Simulation summary

1. Si2GeO6 in C222: PBE volume 15 Å3/atom
2. ordered Mg₀.₂Zn₀.₈S in No. 160, +1.5% biaxial strain parallel to (0001): PBE cell length a 3.940 Å, c-axis lattice parameter 47.27 Å, mass per unit volume 3.498 g/cc, average nearest-neighbour interatomic distance 2.373 Å, min. Mg–1NN distance 2.428 Å, maximum distance from Mg to its first-shell neighbors 2.470 Å
3. ordered Sn₀.₅Ge₀.₅ in No. 12, +1.5% biaxial strain parallel to (010): PBEsol volume 23 Å3/atom
4. Nb2Cd3Sb4 in P-43m: r2SCAN density of states N(E) averaged over approximately E_F ± 0.2 eV 0.747 states/eV per atom
5. SrMgSe₂ in No. 166: PBEsol static dielectric constant 14
6. HfSnSe₄, 2D slab: HSEsol (remark: doubtful: the step to a band edge, which was taken from another method's bands, may not hold here) conduction band minimum below the vacuum level 6.3 eV
7. PbCu₂S₂ in No. 139: PBE0 computed band gap 1.6 eV
8. MnCoAl₂ in No. 123: optB88-vdW density of states N(E) averaged over approximately E_F ± 0.2 eV 0.648 states/eV per atom, Fermi velocity averaged over the Fermi surface 3.194 10⁵ m/s, spin polarization ratio near the Fermi energy -61.91 %, maximum local spin moment 1.514 μB
9. ordered Sn₁.₅Ge₁.₅N₄ in No. 6, +2.25% biaxial strain parallel to (100), zero out-of-plane strain: PBE elastic strain energy 12.07 meV/atom, mean in-plane normal stress in the tension-positive convention 6.286 GPa
10. ScGaN2 in P-4m2, +3% uniaxial strain along [100]: GLLB-SC average electron effective mass 0.30 m_e
11. ordered In₀.₅Ga₀.₅P in No. 31: PBEsol cell length a 3.989 Å, unit cell dimension b 8.020 Å, c-axis lattice parameter 5.650 Å, mass per unit volume 4.529 g/cc, average nearest-neighbour interatomic distance 2.396 Å, min. In–1NN distance 2.516 Å
12. CuAu-ordered GaP₀.₅As₀.₅: GW (G0W0 from LDA) computed band gap 1.3 eV [measured: GaP0.5As0.5 (alloy, F-43m): band gap = 2.0 eV (300 K)]
13. white tin (Sn): PBE volume 28 Å3/atom [measured: volume = 27.06 Å³/atom (298 K, diffraction)]
14. ordered Ba₀.₅Sr₀.₅Ga₂Te₄ in No. 5, uniaxial [001] strain of +0.75%: PBEsol maximum distance from Ga to its first-shell neighbors 2.655 Å, average transverse strain -0.198 %
15. ordered AlP₀.₇₅As₀.₂₅ in No. 115, +2.25% biaxial strain parallel to (001): GFN1-xTB (tight binding) volume 22 Å3/atom
16. ordered InGa₀.₅Al₀.₅S₃ in No. 187: WC (remark: doubtful: the gap is so narrow that the bands may be crossed or inverted) computed band gap 0.1 eV
17. InBSb2 in R3m: MACE-MPA-0 (machine-learned potential) volume 26 Å3/atom
18. Bi₂O₂Te in No. 139, keeping the Bi₂O₂Se lattice: PBE wavenumber of the lowest-lying optical phonon at the Brillouin zone centre (negative if imaginary) 77.52 cm⁻¹
19. Ni₄AgCuSn₂ in No. 166, -0.8% biaxial strain parallel to (0001): LDA computed band gap 0.0 eV
20. LaRhGe₃ in No. 107: PBE+SOC density of states N(E) averaged over approximately E_F ± 0.2 eV 0.327 states/eV per atom
21. MnGaSe2Cl in P2/m: MS2 (remark: not the ground state) volume 23 Å3/atom
22. Ba2TiSi2O8 in P4bm, +4.5% biaxial strain in the (001) plane, other dimensions held: PBE hole effective mass (harmonic mean over directions) 2.973 m_e, elastic strain energy 43.78 meV/atom, mean in-plane normal stress in the tension-positive convention 9.685 GPa
23. W₅Mo₂ in No. 139, +2.4% biaxial strain parallel to (001), zero out-of-plane strain: PBEsol computed band gap 0.0 eV
24. GaAl4P5 in Imm2, -1% uniaxial strain along [010]: PBE0@PBE computed E_g^dir 3.005 eV
25. Cd3Mg3SeTe5 in Cm: PET-OMat-S (machine-learned potential) G_Hill 13.45 GPa, VRH Young's modulus 35.87 GPa
26. ZrTaAlC in No. 164: r2SCAN+rVV10 computed band gap 0.0 eV
27. ordered CsGeCl₁.₅Br₁.₅ in No. 115: HSE06@PBE computed E_g^dir 0.976 eV
28. YLu₂AlN₄ in No. 160: r2SCAN volume 12 Å3/atom
29. ZnHgSe2 in P-4m2: HSEsol computed E_g^dir 0.911 eV
30. Hf₆AlSiC₄ in No. 187: revPBE E_f -0.9 eV atom⁻¹
31. B1 ZnO: r2SCAN+D3(BJ) volume 10 Å3/atom [measured: ZnO (P63mc): volume = 11.90 Å³/atom (293 K, diffraction)]
32. TiNbCo₄ in No. 216, +3% biaxial strain parallel to (110): r2SCAN density of states N(E) averaged over approximately E_F ± 0.2 eV 1.527 states/eV per atom